DFT results

Compound, Space group, Case, Functional, Remark, Result, experiment
Mg2STe, P3m1, -, GW (G₀W₀@PBE), -, calculated band gap 2.88 eV, -
Pt3TeSe5, P3m1, (0001) plane strained biaxially by +1.6%, LDA, doubtful, density of states within about 0.2 eV of the Fermi level 0.364 states/eV per atom, -
WZ InP, -, +0.8% [1-100] uniaxial strain, PBEsol, -, lowest optical phonon at the zone centre (negative if imaginary) 52.03 cm⁻¹, -
Ga3Al3P5As, P3m1, -, RPBE, doubtful, mean electron effective mass 0.17 electron masses, -
CrReS6, P4/m, fixed MoReS6 cell, PBEsol, doubtful, mean distance to the nearest neighbour 2.212 Å; mean distance from the Cr site to its 6 nearest neighbours 2.300 Å, -
VSnSe4, P-3m1, spins alternating (10-10) planes, PBE+D3(BJ), -, volume 22.3 Å³ per atom, -
SiO2, C2/c, -, SevenNet-l3i5 (machine-learned potential), -, volume 15.8 Å³ per atom, volume = 17.22 Å³/atom (diffraction)
VTe2, -, 2D slab, PBEsol, -, net magnetic moment 0.23 μB per atom, -
Ti3Sn, Cmcm, (010) plane strained biaxially by +1%, PBE, -, longest distance from Ti to its first shell of neighbours 3.021 Å; strain normal to the (010) plane -1.061 %, -
NiAl2, P-3m1, "-2.4% strain along the [0001] axis, no transverse cell relaxation", PET-MAD-S 1.6 (machine-learned potential), -, lowest optical phonon at the zone centre (negative if imaginary) 199.5 cm⁻¹, -
KLaTi2O6, Pmm2, -, r²SCAN, -, volume 11.9 Å³ per atom, -
NbSiC2, P3m1, +1.5% [1-100] uniaxial strain, PBEsol, -, mean transverse strain -0.362 %, -
AgInSe2, R-3m, -, PET-OMat-S (machine-learned potential), -, volume 23.0 Å³ per atom, AgInSe2 (I-42d): volume = 27.00 Å³/atom (diffraction)
SrPbSi2O6, P4/mmm, -, r²SCAN, -, hole mass (harmonic mean over directions) 0.694 m_e, -
In6GaBN8, P-42m, -, LDA, -, calculated smallest direct gap 0.340 eV, -
Zr2NbV2Re, C2/m, "(010)-plane biaxial strain: +3%, cell clamped out of plane", PET-MAD-S 1.6 (machine-learned potential), -, "energy relative to the unstrained cell 33.04 meV/atom; mean in-plane stress, positive in tension 9.579 GPa", -